{"compound": "Al2GaB3N6", "space_group": "Cm, monoclinic", "method": "DFT-PBEsol", "mean electronic relative permittivity": 5.074, "long-wavelength refractive index (mean over directions)": 2.252}
{"compound": "NbC", "space_group": "F-43m, cubic", "system": "neutral point defect V_Nb, 32-atom supercell", "method": "DFT-PBE", "density of states within about 0.4 eV of the Fermi level [states/eV per atom]": 0.443}
{"compound": "MgIn2TiN4", "space_group": "P-6m2, hexagonal", "method": "PET-OMat-S (machine-learned potential)", "shear modulus (Hill average) [GPa]": 46.36, "Young's modulus (Hill average) [GPa]": 125.0, "elastic constant C11 [GPa]": 219.1, "elastic constant C12 [GPa]": 169.8, "elastic constant C13 [GPa]": 85.52, "elastic constant C33 [GPa]": 165.4}
{"compound": "ZnTe", "system": "(1 1 0) surface plane, 17.5 Å thick", "method": "DFT-PBE", "surface energy [J/m²]": 0.2, "lab value": "surface energy 0.56 J/m² ((110) face, fracture energy, fracture experiments)"}
{"compound": "W2B", "space_group": "I4/mcm", "system": "Re substituting for W, under -2% of biaxial strain in the (001) plane, 6.25% Re", "method": "DFT-PBEsol", "density of states within about 0.4 eV of the Fermi level [states/eV per atom]": 0.557}
{"compound": "Sc9B3InSn2", "space_group": "P-3m1, trigonal", "method": "PW91", "volume [Å³ per atom]": 20}
{"compound": "RuNiAl2", "space_group": "Fm-3m, cubic", "system": "neutral point defect Al_Ru, 32-atom supercell", "method": "r²SCAN+rVV10", "density of states within about 0.4 eV of the Fermi level [states/eV per atom]": 0.377}
{"compound": "ordered In0.25Ga0.75As", "space_group": "P-43m, cubic", "system": "point defect Zn_Ga, site fraction 1/12", "method": "WC", "remark": "doubtful: it includes the strain energy of another functional's geometry", "substitution energy [eV]": 0.5}
{"compound": "Ti2ZrSSe5", "space_group": "P3m1, trigonal", "system": "neutral point defect S_Se (site 4 of 5), 36-atom supercell, referenced to the pure elements", "method": "PBE+D3(BJ)", "formation energy [eV]": -0.4}
{"compound": "GaAlBi2", "space_group": "P3m1", "system": "(11-20) surface, 6.7 Å film", "method": "DFT-PBEsol", "mean distance to the nearest neighbour [Å]": 2.731, "distance between the film's outermost nuclei [Å]": 5.011, "shortest distance between two atoms [Å]": 2.716}
{"compound": "ordered Cd0.25Zn0.75S0.5Se0.5", "space_group": "Cm, monoclinic", "system": "neutral point defect Se_i, +2.4% biaxial epitaxial strain on (11-20) (ordered-phase indexing), 32-atom simulation cell, elemental phases as reference", "method": "PBEsol+D3(BJ)", "remark": "doubtful: it includes the strain energy of another functional's geometry", "formation energy [eV]": 1.4}
{"compound": "VAuZn2", "space_group": "P4/mmm", "system": "(110) surface, 5.8 Å film", "method": "DFT-PBE", "work function [eV]": 4.6}
{"compound": "TiTa3Al2C2", "space_group": "P3m1", "system": "neutral Ti vacancy, 32-atom cell, from the pure elements", "method": "TPSS", "remark": "doubtful: it includes the strain energy of another functional's geometry", "formation energy [eV]": 5.0}
{"compound": "CuPt-ordered Ga2AsSb", "space_group": "R3m", "system": "Ge substituting for As, 1 in 7", "method": "DFT-PBE", "remark": "doubtful", "density of states within about 0.4 eV of the Fermi level [states/eV per atom]": 0.137}
{"compound": "Hf4C3N", "space_group": "P4/mmm, tetragonal", "system": "point defect O_N, +1.6% (001) epitaxial strain, dopant fraction 1/4", "method": "DFT-PBE", "remark": "doubtful", "substitution energy [eV]": -1.7}
{"compound": "ordered AlTe0.25Se0.5S0.25", "space_group": "P3m1, trigonal", "system": "point defect I_Se (site 2 of 2), site fraction 1/8", "method": "r²SCAN+D3(BJ)", "largest spin moment on one atom [μB]": 0.048}
{"compound": "CdI2", "system": "nanosheet", "method": "rSCAN", "ionization energy [eV]": 6.8}
{"compound": "VAu4", "space_group": "I4/m, tetragonal", "method": "DFT-PBE", "density of states within about 0.2 eV of the Fermi level [states/eV per atom]": 0.893, "spin polarisation near the Fermi level [%]": 65.78, "largest spin moment on one atom [μB]": 1.878, "lab value": "ordered moment 1 μB (for V, pulsed-field magnetization)"}
{"compound": "NiSi", "system": "film, in (001) orientation,, approximately 11 Å thick, with Ti on the outermost Ni sites", "method": "DFT-PBEsol", "mean distance to the nearest neighbour [Å]": 2.282, "height between the outermost atoms [Å]": 10.08, "distance from a replaced site to the nearest atom of the rest of the film [Å]": 2.516}
{"compound": "HfZrTiSiO8", "space_group": "Imm2, orthorhombic", "method": "MACE-MPA-0 (machine-learned potential)", "remark": "doubtful: the cell and its end members may not have kept one structure", "energy of mixing from HfZrTi2O8 and HfZrSi2O8 in the Imm2 structure [meV/atom]": 2.095}
{"compound": "ordered In0.5Al0.5N", "space_group": "I-42d, tetragonal", "method": "rev-vdW-DF2", "computed widest gap near the Fermi level [eV]": 1.464, "computed gap between filled and empty levels [eV]": 1.464, "lab value": "In0.5Al0.5N (alloy, wurtzite, P63mc): optical gap 2.56 eV (film, sputtered on sapphire, degenerate n-type 10^20-10^21 cm-3, Burstein-Moss shifted)"}
{"compound": "Y2MgSe4", "space_group": "Fd-3m, cubic", "method": "DFT-PBE", "formation energy [eV per atom]": -1.7}
{"compound": "W5Mo", "space_group": "Cmmm, orthorhombic", "system": "(0 1 0) surface plane, 6.8 Å thick", "method": "DFT-PBE", "mean distance to the nearest neighbour [Å]": 2.697, "distance between the film's outermost nuclei [Å]": 4.366, "shortest distance between two atoms [Å]": 2.691}
{"compound": "GeSi2C2", "space_group": "R3m", "method": "DFT-PBEsol", "lattice constant a [Å]": 3.206, "lattice constant c [Å]": 41.68}